Task: estimate the r2SCAN result for cubic barium ruthenium trioxide.
Answer: electronic density of states near the Fermi level (within about 0.4 eV) 0.291 states/eV per atom, spin polarisation near the Fermi level -42.70 % and maximum site-projected spin moment 1.637 μB

Q: What does LDA give for the (100) facet of orthorhombic CsH3Na2 (Immm, #71) (8.2 Å film)?
A: The electron affinity (EA) is 1.57 eV.

Task: estimate the PBEsol result for SrMgAg (P4/nmm) (remark: without LO-TO splitting).
Answer: highest optical phonon frequency at Γ 230 cm-1

Task: estimate the HSE06 result for a neutral scandium vacancy defect in tetragonal Pd2PtSc (P4/mmm, #123) (32-atom cell, from the pure elements) (remark: doubtful: it includes the strain energy of another functional's geometry).
Answer: defect formation energy 5.68 eV

Task: estimate the r2SCAN+D3(BJ)-ATM result for the (100) facet of orthorhombic Ca2O4Zr (Pbam, #55) (5.7 Å film).
Answer: surface energy γ 1.72 J/m2

Task: estimate the r2SCAN+rVV10 result for a phosphorus substitutional on arsenic in tetragonal AgAs2In3S2 (P-4m2, #115) (1 in 8).
Answer: substitutional energy -0.02 eV

Q: What does HSE06 give for the (110) facet of tetragonal Co2Hf3Rh (P4/mmm, #123) (8.9 Å film) (remark: doubtful)?
A: The vacuum work function is 4.06 eV.

Q: What does PBEsol give for the (001) facet of tetragonal Pd2Ta (I4/mmm, #139) (16.7 Å film)?
A: The vacuum work function is 5.18 eV.

Q: What does PBEsol give for CsRbBi2S4 (C2)?
A: The theoretical lowest direct band-gap energy E_dir is 1.853 eV.

Task: estimate the r2SCAN result for Nb6Al7 (R-3m).
Answer: lattice constant a 10.33 Å and lattice parameter c 27.44 Å

Task: estimate the PBEsol result for the (101) facet of alpha-iron disilicide (7.1 Å film).
Answer: vacuum work function 4.61 eV
As measured, FeSi2 (Cmce) has a work function of 4.7 eV (film, ultraviolet photoelectron spectroscopy).

Q: What does HSE12s+SOC give for the (100) facet of orthorhombic Ga2HfPd (Pnma, #62) (13.0 Å film)?
A: The vacuum work function is 4.17 eV.

Q: What does HSE06 give for orthorhombic Ga3Zn3Zr2 (Pmmm, #47)?
A: The electronic density of states near the Fermi level (within about 0.4 eV) is 0.217 states/eV per atom.

Q: What does r2SCAN give for orthorhombic Ag3Cl2F4K (Cmmm, #65)?
A: The formation energy from the elements is -1.32 eV atom⁻¹.

Task: estimate the r2SCAN+rVV10 result for C substituting for O (4-fold site) in Ca2Ga2O5 (Ima2) (1 in 20).
Answer: substitutional energy 8.12 eV

Q: What does PBEsol give for rhombohedral AlTa6Ti8 (R-3, #148)?
A: The electronic density of states near the Fermi level (within about 0.4 eV) is 1.238 states/eV per atom, the arithmetic mean of the Voigt and Reuss shear moduli is 37.55 GPa, the E_VRH is 103.7 GPa, the elastic tensor component C11 is 203.1 GPa, the elastic tensor component C12 is 116.0 GPa and the elastic tensor component C13 is 120.9 GPa.